Simulation summary

r2SCAN+U+rVV10 run on Tl2CuMnCl6 in Cmmm finished: average volume per atom = 23 Å³/atom
r2SCAN meta-GGA run on Cs2TlRhF6 in No. 225 finished: modulus of rigidity (G) = 16 GPa, Young's modulus of elasticity = 42 GPa
HSE06 hybrid DFT run on Pd3BrCl5 in No. 2 finished: calculated E_g = 2.1 eV
r2SCAN meta-GGA run on AgBiCr4O14 in No. 79 finished: average volume per atom = 15 Å³/atom [expt.: volume 14.67 Å³/atom (diffraction)]
r2SCAN meta-GGA run on WNi4Os3 in No. 187 finished: compression modulus = 304 GPa
r2SCAN meta-GGA run on Li3RhO3 in No. 1 finished: net magnetic moment μ = 0.0 μ_B/atom
DFT (PBE) run on TiNbMo in No. 42 finished: net magnetic moment μ = 0.0 μ_B/atom
r2SCAN+U run on chromium(II,III) fluoride (Cr2F5) in No. 15 finished: mass per unit volume = 3.70 g cm⁻³
r2SCAN meta-GGA run on Li5Fe3N4 in No. 121 finished: net magnetic moment μ = 0.2 μ_B/atom
r2SCAN meta-GGA run on Pd3Zn4 in I4/mmm finished: formation enthalpy = -0.5 eV atom⁻¹
r2SCAN+U+rVV10 run on chromium(II) orthosilicate (Cr2SiO4) in No. 70 finished: mass per unit volume = 4.30 g cm⁻³, energy above the lowest-energy combination of other phases = 87 meV per atom
r2SCAN+rVV10 run on La2(CN2)3 in No. 12 finished: formation enthalpy = -1.0 eV atom⁻¹ [expt.: La2(CN2)3 (phase not stated): formation enthalpy -229 kcal/mol, or -0.903 eV/atom (298 K)]
r2SCAN+U run on CrVO3F in No. 38 finished: maximum on-site magnetic moment = 2.39 μ_B, saturation magnetisation μ_0M_s = 0.75 T, energy by which FM order is favored over the best competing order = 18 meV per magnetic atom
r2SCAN+rVV10 run on Mn5FeGe2 in No. 115 finished: maximum on-site magnetic moment = 3.52 μ_B, saturation magnetisation μ_0M_s = 0.37 T, absolute spin polarisation at the Fermi level = 21 %, energy by which FM order is favored over the best competing order = -111 meV per magnetic atom
r2SCAN meta-GGA run on magnesium sulphide (MgS) in No. 223 finished: calculated minimum direct band gap = 3.57 eV
r2SCAN meta-GGA run on L12 LaTl3 in Pm-3m finished: average volume per atom = 29 Å³/atom
DFT (PBE) run on Re3Pt in P63/mmc finished: modulus of rigidity (G) = 207.9 GPa, Young's modulus of elasticity = 515 GPa
r2SCAN meta-GGA run on Lu2BeO4 in No. 36 finished: formation enthalpy = -3.4 eV atom⁻¹
rev-vdW-DF2 run on PbFCl-type CaBrF in P4/nmm finished: formation enthalpy = -3.1 eV atom⁻¹
DFT (PBE) run on Si2B2O7 in No. 5 finished: net magnetic moment μ = 0.0 μ_B/atom
r2SCAN+rVV10 run on CsAlGe3O8 in No. 164 finished: formation enthalpy = -2.2 eV atom⁻¹
r2SCAN+U run on MgMoO2(SeO4) in No. 18 finished: average volume per atom = 13 Å³/atom
r2SCAN+rVV10 run on ZrSnS3 in No. 62 finished: average volume per atom = 24 Å³/atom [expt.: volume 23.63 Å³/atom (295 K, diffraction)]
DFT (PBE) run on europium ditelluride (EuTe2) in No. 140 finished: mass per unit volume = 6.86 g cm⁻³, cohesive energy = 3.39 eV atom⁻¹, N(E_F) = 0.28 per eV per atom